Computed values

Crystal & Space group & Method & ΔH$_{f}$ [eV atom⁻¹] & experimental value \\
\hline
BiIO6 & R-3 & r²SCAN+rVV10 & -0.5 & - \\
Li$_{4}$TeO$_{5}$ & P-1 & r²SCAN & -1.9 & - \\
ZrPd & P4/nmm & GGA-PBEsol & -0.6 & ZrPd (Cm): formation enthalpy = -122.6 kJ/mol (high-temperature mixing calorimetry at 1400 K) \\
CuSb2Se4 & P3m1 & GGA-PBE & -0.2 & - \\
CsYAu$_{4}$ & P6/mmm & r²SCAN & -0.6 & - \\
La$_{3}$Ni$_{4}$B$_{4}$C$_{3}$ & I4/mmm & r²SCAN & -0.4 & - \\
Sc$_{2}$Ni$_{2}$Cl & P6$_{3}$/mmc & r²SCAN & -0.8 & - \\
Ti2NbMo2Cu3 & P4/mmm & r²SCAN & -0.1 & - \\
CuH & P63mc & r²SCAN+rVV10 & 0.1 & formation enthalpy = 5.1 kcal/mol (298 K) \\
NaCa$_{4}$HO$_{4}$ & I4/m & r²SCAN+rVV10 & -2.6 & - \\
K2ZnO2 & Ibam & r²SCAN & -1.5 & - \\
LiCu2I3 & Imm2 & r²SCAN+rVV10 & -0.6 & - \\
LiSbF$_{6}$ & R-3 & r²SCAN & -2.7 & - \\
Lu$_{3}$InTe$_{5}$ & Pm & r²SCAN+rVV10 & -1.3 & - \\
BaSi$_{2}$P$_{2}$ON$_{6}$ & Pmn2$_{1}$ & r²SCAN & -1.4 & - \\
PbHfS$_{3}$ & Pnma & r²SCAN & -1.4 & - \\
KNaMoO$_{4}$ & Fdd2 & GGA-PBEsol & -2.1 & - \\
LaPdP & P6$_{3}$/mmc & r²SCAN & -1.4 & - \\
CrB-type ThIr & - & r²SCAN & -1.1 & - \\
Zr9Ni11 & I4/m & r²SCAN & -0.4 & - \\
EuF$_{3}$ & Cmcm & r²SCAN & -4.0 & EuF3 (Pnma): formation enthalpy = -1619 kJ/mol \\
fergusonite LaNbO$_{4}$ & C2/c & r²SCAN & -3.4 & - \\
PdTa$_{2}$Se$_{6}$ & C2/m & r²SCAN+rVV10 & -0.8 & - \\
DyCuSi & P6$_{3}$/mmc & r²SCAN & -0.7 & - \\